First-principles data

r2SCAN gives HfFe2Si2 (space group Pbcm, No. 57) a largest atomic moment of 2.11 μB, a magnetisation of 0.00 T, a size of the spin polarisation at Fermi level of 0.0 % and a lead of parallel spins over the best other order of -57 meV per magnetic atom. r2SCAN predicts that CaFeN2 (space group Pna21, No. 33) has a largest atomic moment of 2.14 μB, a magnetisation of 0.00 T, a size of the spin polarisation at Fermi level of 0.0 % and a lead of parallel spins over the best other order of -242.6 meV per magnetic atom. r2SCAN gives NaPbFe2O6 (space group Fm-3m, No. 225) a largest atomic moment of 2.96 μB, a magnetisation of 0.77 T, a size of the spin polarisation at Fermi level of 35 % and a lead of parallel spins over the best other order of 72.1 meV per magnetic atom. r2SCAN+U gives ZnMn4Fe2O7 (space group C2/m, No. 12) a largest atomic moment of 4.20 μB and a lead of parallel spins over the best other order of -56 meV per magnetic atom. r2SCAN+rVV10 predicts that Sr2RuO3Cl (space group P4/nmm) (remark: the magnetic order is undecided) has a largest atomic moment of 0.59 μB, a magnetisation of 0.11 T, a size of the spin polarisation at Fermi level of 100 % and a lead of parallel spins over the best other order of 0.0 meV per magnetic atom. r2SCAN predicts that Ho3Hg (space group Pmc21, No. 26) (remark: 4f moments left out) has a largest atomic moment of 0.04 μB, a magnetisation of 0.02 T and a size of the spin polarisation at Fermi level of 3 %. r2SCAN predicts that V3CrAl2C2 (space group P3m1, No. 156) has a largest atomic moment of 1.44 μB, a magnetisation of 0.00 T, a size of the spin polarisation at Fermi level of 0.0 % and a lead of parallel spins over the best other order of -87 meV per magnetic atom. r2SCAN predicts that Ni5Be3 (space group P4/mmm, No. 123) (remark: the magnetic order is undecided) has a largest atomic moment of 0.61 μB, a magnetisation of 0.17 T, a size of the spin polarisation at Fermi level of 57 % and a lead of parallel spins over the best other order of -1 meV per magnetic atom. HSE06 predicts that CaMn2O4 (space group Fddd, No. 70) has a largest atomic moment of 3.27 μB, a magnetisation of 0.00 T and a lead of parallel spins over the best other order of -58 meV per magnetic atom. Experiment gives CaMn2O4 (orthorhombic, Pbcm) an ordered moment of 3.6 μB (for Mn, 4.2 K). r2SCAN+rVV10 gives iron(III) oxyfluoride (space group Pna21, No. 33) a largest atomic moment of 3.71 μB, a magnetisation of 0.00 T and a lead of parallel spins over the best other order of -308 meV per magnetic atom. In the lab, FeOF (P42/mnm) shows an ordered moment of 4.8 μB (for Fe, 4.2 K). r2SCAN+rVV10 gives Ag2FeSnS4 (space group Pm) a largest atomic moment of 3.41 μB, a magnetisation of 0.00 T and a lead of parallel spins over the best other order of -408 meV per magnetic atom. r2SCAN+U gives Ba3CoNb2O9 (space group P-3m1) a largest atomic moment of 2.65 μB, a magnetisation of 0.00 T and a lead of parallel spins over the best other order of -1 meV per magnetic atom. Experiment gives it an ordered moment of 0.97 μB (for Co, 0.24 K, neutron powder diffraction) and a saturation moment per atom of 0.14 μB (powder, in a saturating field, 0.64 K, high-field VSM).